Computed values

Q: What does r²SCAN+rVV10 give for tetragonal KTiAs (potassium titanium arsenide) [P4/nmm] (remark: the magnetic order is undecided)?
A: The largest local moment is 1.33 Bohr magnetons, the magnetization is 0.30 T, the abs((N_↑ − N_↓)/(N_↑ + N_↓)) at EF is 21 % and the E(lowest non-FM order) − E(FM) is 0.0 meV per magnetic atom.

Task: estimate the r²SCAN+U result for orthorhombic KCoMnF7 (potassium cobalt manganese fluoride) [Imma].
Answer: largest local moment 2.59 Bohr magnetons, magnetization 0.49 T and E(lowest non-FM order) − E(FM) 4 meV per magnetic atom

Q: What does GGA-PBE give for tetragonal FeHf2Ta3O12 (iron hafnium tantalum oxide) [I-4m2]?
A: The largest local moment is 3.24 Bohr magnetons, the magnetization is 0.18 T, the abs((N_↑ − N_↓)/(N_↑ + N_↓)) at EF is 58 % and the E(lowest non-FM order) − E(FM) is 0.0 meV per magnetic atom.

Q: What does r²SCAN give for tetragonal Fe3CuBe2Si2 (iron copper beryllium silicide) [P-4m2]?
A: The largest local moment is 1.91 Bohr magnetons, the magnetization is 0.17 T, the abs((N_↑ − N_↓)/(N_↑ + N_↓)) at EF is 30 % and the E(lowest non-FM order) − E(FM) is -13 meV per magnetic atom.

Task: estimate the r²SCAN+U result for CaFeSiO4 [Imma].
Answer: largest local moment 3.49 Bohr magnetons, magnetization 0.00 T and E(lowest non-FM order) − E(FM) -8 meV per magnetic atom

Q: What does r²SCAN+U give for Ac2MnFeO6 [C2/m]?
A: The largest local moment is 3.90 Bohr magnetons, the magnetization is 0.00 T and the E(lowest non-FM order) − E(FM) is -75.5 meV per magnetic atom.

Q: What does GGA-PBE give for tetragonal MnS (manganese sulfide) [P4/nmm]?
A: The largest local moment is 3.37 Bohr magnetons, the magnetization is 0.00 T and the E(lowest non-FM order) − E(FM) is -308 meV per magnetic atom.
In experiments on MnS (Fm-3m), the ordered moment is 4.54 μB (powder, for Mn, 4.2 K, neutron diffraction).

Q: What does r²SCAN give for monoclinic KTcO(PO4) [C2/c]?
A: The largest local moment is 1.34 Bohr magnetons, the magnetization is 0.00 T and the E(lowest non-FM order) − E(FM) is -304 meV per magnetic atom.

Q: What does r²SCAN give for LaTl2 [Imma]?
A: The largest local moment is 0.15 Bohr magnetons, the magnetization is 0.04 T, the abs((N_↑ − N_↓)/(N_↑ + N_↓)) at EF is 15 % and the E(lowest non-FM order) − E(FM) is 12 meV per magnetic atom.

Q: What does r²SCAN+rVV10 give for orthorhombic RbCeHgSe3 (rubidium cerium mercury selenide) [Cmcm]?
A: The largest local moment is 1.02 Bohr magnetons, the magnetization is 0.00 T and the E(lowest non-FM order) − E(FM) is -1 meV per magnetic atom.

Q: What does r²SCAN give for orthorhombic InMoF6 (indium molybdenum fluoride) [Imma]?
A: The largest local moment is 1.71 Bohr magnetons, the magnetization is 0.00 T and the E(lowest non-FM order) − E(FM) is -17 meV per magnetic atom.

Task: estimate the GGA-PBE result for Heusler GdPd2Bi.
Answer: largest local moment 6.96 Bohr magnetons, magnetization 0.00 T, abs((N_↑ − N_↓)/(N_↑ + N_↓)) at EF 0.0 % and E(lowest non-FM order) − E(FM) -3 meV per magnetic atom

Task: estimate the r²SCAN result for monoclinic NaEuGaS3 (sodium europium gallium sulfide) [C2/m] (remark: the magnetic order is undecided).
Answer: largest local moment 6.83 Bohr magnetons, magnetization 0.57 T and E(lowest non-FM order) − E(FM) 1 meV per magnetic atom

Q: What does HSEsol give for tetragonal Cs2AgAuCl6 (cesium silver gold chloride) [P4/mmm]?
A: The largest local moment is 0.20 Bohr magnetons and the magnetization is 0.00 T.

Q: What does GGA-PBE give for Cu3MgMn4O12 [Im-3]?
A: The largest local moment is 2.25 Bohr magnetons, the magnetization is 0.56 T and the E(lowest non-FM order) − E(FM) is 84 meV per magnetic atom.

Task: estimate the r²SCAN result for orthorhombic Fe3GeN4 [Pmn21].
Answer: largest local moment 3.30 Bohr magnetons and magnetization 0.00 T

Task: estimate the r²SCAN result for CoBe [Pm-3m].
Answer: largest local moment 0.52 Bohr magnetons, magnetization 0.32 T and abs((N_↑ − N_↓)/(N_↑ + N_↓)) at EF 64 %

Task: estimate the r²SCAN+U result for SrCrVO5 [C2/c].
Answer: largest local moment 2.26 Bohr magnetons, magnetization 0.00 T and E(lowest non-FM order) − E(FM) -44.6 meV per magnetic atom

Task: estimate the r²SCAN+U result for tetragonal Ba2AgUO6 (barium silver uranium oxide) [I4/mmm].
Answer: largest local moment 0.43 Bohr magnetons and magnetization 0.00 T

Q: What does r²SCAN give for hexagonal EuMgSi (europium magnesium silicide) [P-62m]?
A: The largest local moment is 6.78 Bohr magnetons, the magnetization is 1.15 T, the abs((N_↑ − N_↓)/(N_↑ + N_↓)) at EF is 96 % and the E(lowest non-FM order) − E(FM) is 21 meV per magnetic atom.
In the lab, EuMgSi (Pnma) shows an ordered moment of 6.74 μB (for Eu, 5.5 K, neutron powder diffraction) and a saturation moment per atom of 2.3 μB (powder, 3 K, vibrating sample magnetometry).

Task: estimate the r²SCAN+U result for tetragonal CsO (cesium peroxide) [I4/mmm].
Answer: largest local moment 0.90 Bohr magnetons, magnetization 0.00 T and E(lowest non-FM order) − E(FM) -40 meV per magnetic atom

Q: What does r²SCAN+rVV10 give for RbReN3Cl5 [I4/mmm] (remark: the magnetic order is undecided)?
A: The largest local moment is 0.90 Bohr magnetons and the magnetization is 0.00 T.

Task: estimate the r²SCAN+U result for Mn3(BO3)2 [Pnnm] (remark: the magnetic order is undecided).
Answer: largest local moment 4.25 Bohr magnetons, magnetization 0.00 T and E(lowest non-FM order) − E(FM) -20 meV per magnetic atom

Q: What does GGA-PBE give for rhombohedral CsGdS2 (cesium gadolinium sulfide) [R-3m]?
A: The largest local moment is 6.89 Bohr magnetons, the magnetization is 0.00 T and the E(lowest non-FM order) − E(FM) is -4 meV per magnetic atom.